DFT results

Within r²SCAN+rVV10, In (101) (I4/mmm)/InSiTe₃ (0001) (P3̄1m) is found to have a shortest interatomic distance across the interface of 3.21 Å and an interfacial dipole shift of -0.789 eV. CuI (110) (F4̄3m)/RbYS₂ (101̄4) (R3̄m) was studied in r²SCAN+rVV10, where its W_sep equals 0.519 J/m², its shortest interatomic distance across the interface equals 2.16 Å and its interfacial dipole shift equals 1.71 eV. Mg(BF₄)₂ in P4/nnc, #126 was studied in G0W0 from r²SCAN, where its calculated G0W0+SOC direct band gap equals 13.71 eV and its lowest direct bandgap relative to the fundamental bandgap (one-shot GW with spin-orbit interaction) equals 0.00 eV. Within r²SCAN+rVV10, CuCl (110) (F4̄3m)/Si (110) (Fd3̄m) is found to have a W_sep of 1.42 J/m², a shortest interatomic distance across the interface of 2.20 Å and an interfacial dipole shift of -0.158 eV. Within r²SCAN+rVV10 with HSE06 band edges, a SnSe₂/PtSe₂ van der Waals heterostructure is found to have a ΔEc (SnSe₂ relative to PtSe₂) of -0.967 eV. Within r²SCAN+rVV10 with HSE06 band edges, the NaBr (110) (Fm3̄m)/GaSe (0001) (P6₃/mmc) heterointerface is found to have a ΔEv (NaBr relative to GaSe) of -1.33 eV and a ΔEc (NaBr relative to GaSe) of 2.22 eV. Within r²SCAN+rVV10, LaBi (100) (Fm3̄m)/KBr (100) (Fm3̄m), fit 2 (remark: this method failed a lab check: work of separation) is found to have a W_sep of 0.260 J/m². Within HSE06, YIr₂Si₂ in P4/nmm, #129 is found to have a calculated band gap of 0.00 eV. In the lab, it shows a band gap of 0 eV (a metal, no gap).